| Crystal | Symmetry | System | Method | Result | expt. |
|---|---|---|---|---|---|
| AlB5N6 | P-62m | +3% uniaxial strain along [1-100] | r2SCAN+D3(BJ) | a-axis length 4.604 Å; c-axis lattice parameter 6.427 Å; mass per unit volume 2.371 g/cm^3; average distance from each atom to its closest neighbor 1.482 Å; minimum distance from B to its nearest neighbors 1.415 Å; distance from B to its farthest first-shell neighbor 1.534 Å | - |
| Y2AgGa | P4/mmm | - | PBEsol | a-axis length 3.491 Å; c-axis lattice parameter 7.365 Å; mass per unit volume 6.574 g/cm^3; average distance from each atom to its closest neighbor 3.071 Å; minimum distance from Ag to its nearest neighbors 3.097 Å; distance from Ag to its farthest first-shell neighbor 3.097 Å | - |
| TbP | I4/mmm | - | PBE | a-axis length 4.029 Å; c-axis lattice parameter 5.693 Å; mass per unit volume 6.824 g/cm^3; average distance from each atom to its closest neighbor 2.846 Å | - |
| CsGeBrI2 | Cm | - | PBEsol | a-axis length 8.458 Å; b 8.275 Å; c-axis lattice parameter 5.608 Å; mass per unit volume 4.565 g/cm^3; average distance from each atom to its closest neighbor 2.934 Å; lattice angle β of the conventional cell 91.54 ° | - |
| In3PSb2 | P3m1 | - | r2SCAN | a-axis length 4.484 Å; c-axis lattice parameter 11.01 Å; mass per unit volume 5.362 g/cm^3; average distance from each atom to its closest neighbor 2.696 Å | - |
| β-Nb2N | P-31m | - | PBEsol | a-axis length 5.260 Å; c-axis lattice parameter 4.947 Å; mass per unit volume 8.397 g/cm^3; average distance from each atom to its closest neighbor 2.145 Å | a = 5.267, c = 4.988 Å (β); Nb2N (hexagonal, P63/mmc): density = 8.31 g/cm³ (theoretical (X-ray) density) |
| W4Mo3N7 | P-6m2 | - | r2SCAN | a-axis length 2.862 Å; c-axis lattice parameter 20.17 Å; mass per unit volume 13.01 g/cm^3; average distance from each atom to its closest neighbor 2.171 Å; minimum distance from Mo to its nearest neighbors 2.225 Å; distance from Mo to its farthest first-shell neighbor 2.239 Å | - |
| orthorhombic iron disulfide | - | +1.5% biaxial strain in the (001) plane | PBE | a-axis length 4.502 Å; b 5.492 Å; c-axis lattice parameter 3.366 Å; mass per unit volume 4.787 g/cm^3; average distance from each atom to its closest neighbor 2.251 Å; minimum distance from S to its nearest neighbors 2.251 Å | FeS2 (marcasite, Pnnm): a = 4.447, b = 5.429, c = 3.385 Å (single crystal, 160 K, Pnnm setting, single-crystal X-ray diffraction, on the paper's own axes); unstrained FeS2 (marcasite, Pnnm): density = 4.9 g/cm³ (mineral specific gravity) |
| Ru2GeSi | Fm-3m | - | PBE | a-axis length 5.977 Å; mass per unit volume 9.421 g/cm^3; average distance from each atom to its closest neighbor 2.588 Å | - |
| ordered NbAs0.5P0.5 | Cc | - | r2SCAN | a-axis length 9.611 Å; b 9.611 Å; c-axis lattice parameter 6.274 Å; mass per unit volume 7.237 g/cm^3; average distance from each atom to its closest neighbor 2.558 Å; lattice angle β of the conventional cell 112.5 ° | - |
| chalcopyrite NaPN2 | I-42d | -1.6% biaxial strain in the (001) plane | PBEsol | a-axis length 4.887 Å; c-axis lattice parameter 7.153 Å; mass per unit volume 3.187 g/cm^3; average distance from each atom to its closest neighbor 1.820 Å; minimum distance from P to its nearest neighbors 1.639 Å; distance from P to its farthest first-shell neighbor 1.639 Å | unstrained NaPN2 (I-42d): a = 4.972, c = 6.976 Å (quoted from Landskron et al.) |
| MoVS4 | P-6m2 | - | rev-vdW-DF2 | a-axis length 3.164 Å; c-axis lattice parameter 12.07 Å; mass per unit volume 4.365 g/cm^3; average distance from each atom to its closest neighbor 2.380 Å; minimum distance from V to its nearest neighbors 2.352 Å; distance from V to its farthest first-shell neighbor 2.352 Å | - |
| InAl2Sb3 | P3m1 | +1% uniaxial strain along [1-100] | PBE | a-axis length 4.529 Å; c-axis lattice parameter 11.00 Å; mass per unit volume 4.567 g/cm^3; average distance from each atom to its closest neighbor 2.722 Å; minimum distance from Al to its nearest neighbors 2.687 Å; distance from Al to its farthest first-shell neighbor 2.748 Å | - |
| Pb2SeTe | P4mm | -1% uniaxial strain along [001] | r2SCAN | a-axis length 4.506 Å; c-axis lattice parameter 6.391 Å; mass per unit volume 7.946 g/cm^3; average distance from each atom to its closest neighbor 3.030 Å; minimum distance from Te to its nearest neighbors 3.133 Å; distance from Te to its farthest first-shell neighbor 3.258 Å | - |
| WTiV2O8 | C2/m | +1.5% uniaxial strain along [100] | PBE | a-axis length 9.511 Å; b 5.851 Å; c-axis lattice parameter 4.636 Å; mass per unit volume 5.943 g/cm^3; average distance from each atom to its closest neighbor 1.958 Å; minimum distance from V to its nearest neighbors 1.956 Å | - |
| LaYAl2O6 | Imm2 | - | PBE | a-axis length 5.341 Å; b 7.552 Å; c-axis lattice parameter 5.358 Å; mass per unit volume 5.805 g/cm^3; average distance from each atom to its closest neighbor 1.998 Å; minimum distance from O to its nearest neighbors 1.911 Å | - |
| W2GeSi3 | I41md | +2% uniaxial strain along [001] | r2SCAN | a-axis length 4.571 Å; c-axis lattice parameter 16.10 Å; mass per unit volume 10.36 g/cm^3; average distance from each atom to its closest neighbor 2.621 Å; minimum distance from Si to its nearest neighbors 2.610 Å; distance from Si to its farthest first-shell neighbor 2.742 Å | - |
| Sr2HfRuO6 | P4/mbm | - | r2SCAN | a-axis length 5.593 Å; c-axis lattice parameter 8.153 Å; mass per unit volume 7.171 g/cm^3; average distance from each atom to its closest neighbor 2.126 Å; minimum distance from Ru to its nearest neighbors 1.979 Å; distance from Ru to its farthest first-shell neighbor 2.015 Å | - |
| rutile tin dioxide | P42/mnm | - | PBEsol | a-axis length 4.762 Å; c-axis lattice parameter 3.206 Å; mass per unit volume 6.885 g/cm^3; average distance from each atom to its closest neighbor 2.062 Å | a = 4.72, c = 3.17 Å, density = 6.85 g/cm³ (rutile) |
| BiSbTe3 | R3m | +1.5% uniaxial strain along [1-100] | PBE+D3(BJ) | a-axis length 4.375 Å; c-axis lattice parameter 29.85 Å; mass per unit volume 7.250 g/cm^3; average distance from each atom to its closest neighbor 3.066 Å; minimum distance from Sb to its nearest neighbors 3.015 Å; distance from Sb to its farthest first-shell neighbor 3.170 Å | - |
| SrCaTi2O6 | I-42m | -0.5% uniaxial strain along [110] | r2SCAN | a-axis length 5.431 Å; c-axis lattice parameter 7.851 Å; mass per unit volume 4.581 g/cm^3; average distance from each atom to its closest neighbor 2.060 Å; minimum distance from Ca to its nearest neighbors 2.451 Å; distance from Ca to its farthest first-shell neighbor 2.716 Å | - |
| Co2Ni3CuAl6 | Cm | -4.5% uniaxial strain along [001] | PBE | a-axis length 11.94 Å; b 4.176 Å; c-axis lattice parameter 6.757 Å; mass per unit volume 6.034 g/cm^3; average distance from each atom to its closest neighbor 2.418 Å; minimum distance from Cu to its nearest neighbors 2.442 Å | - |
| Y4N3F3 | P2/m | - | PBE | a-axis length 6.356 Å; b 3.689 Å; c-axis lattice parameter 6.600 Å; mass per unit volume 4.878 g/cm^3; average distance from each atom to its closest neighbor 2.258 Å; lattice angle β of the conventional cell 90.77 ° | - |
| RbSmFeS3 | Cmcm | - | PBE | a-axis length 4.046 Å; b 14.97 Å; c-axis lattice parameter 10.70 Å | - |
| Li3AuCr2O6 | C2/m | - | PBE+U | a-axis length 5.178 Å; b 9.143 Å; c-axis lattice parameter 5.235 Å; lattice angle β of the conventional cell 106.5 ° | - |
| LiAgCrF6 | P-31c | - | PBE+U | a-axis length 5.462 Å; c-axis lattice parameter 8.892 Å | - |
| Si2N2O | Cmc21 | +1% uniaxial strain along [100] | PBE | a-axis length 9.056 Å; b 5.529 Å; c-axis lattice parameter 4.889 Å; mass per unit volume 2.718 g/cm^3; average distance from each atom to its closest neighbor 1.680 Å; minimum distance from O to its nearest neighbors 1.644 Å | Si2N2O (Cmc21): a = 8.871, b = 5.491, c = 4.85 Å (diffraction, on the paper's own axes); unstrained Si2N2O (sinoite, Cmc21): density = 2.84 g/cm³ (calculated density) |
| ordered Sc0.5Ga0.5N | R-3m | -0.5% biaxial strain in the (0001) plane | PBEsol | a-axis length 3.090 Å; c-axis lattice parameter 14.79 Å; mass per unit volume 5.815 g/cm^3; average distance from each atom to its closest neighbor 2.155 Å; minimum distance from Sc to its nearest neighbors 2.195 Å; distance from Sc to its farthest first-shell neighbor 2.195 Å | - |
| ordered W0.5Mo0.5O3 | Pmma | - | PBE | a-axis length 7.539 Å; b 7.538 Å; c-axis lattice parameter 4.067 Å; mass per unit volume 5.399 g/cm^3; average distance from each atom to its closest neighbor 1.822 Å | - |
| Pd4Ni3 | R-3m | - | PBEsol | a-axis length 2.666 Å; c-axis lattice parameter 44.33 Å; mass per unit volume 10.99 g/cm^3; average distance from each atom to its closest neighbor 2.529 Å; minimum distance from Ni to its nearest neighbors 2.406 Å; distance from Ni to its farthest first-shell neighbor 2.666 Å | - |
| ordered WVS2.5Te1.5 | Cm | - | r2SCAN+D3(BJ) | a-axis length 25.79 Å; b 3.316 Å; c-axis lattice parameter 5.738 Å; mass per unit volume 6.918 g/cm^3; average distance from each atom to its closest neighbor 2.442 Å; lattice angle β of the conventional cell 97.77 ° | - |
| ordered Hf0.4Zr0.4Ti0.2N | R-3m | - | PBEsol | a-axis length 3.164 Å; c-axis lattice parameter 38.59 Å; mass per unit volume 9.786 g/cm^3; average distance from each atom to its closest neighbor 2.220 Å | - |